How well do first-principles methods describe KSb3O5 (P21/c)?

### Density
| source | value | notes |
|---|---|---|
| DFT (r2SCAN) | 4.68 g/cm³ | calculated |
| experiment | 4.84 g/cm³ | - |

### Volume
| source | value | notes |
|---|---|---|
| DFT (r2SCAN) | 19.08 Å³/atom | calculated |
| experiment | 18.39 Å³/atom | diffraction |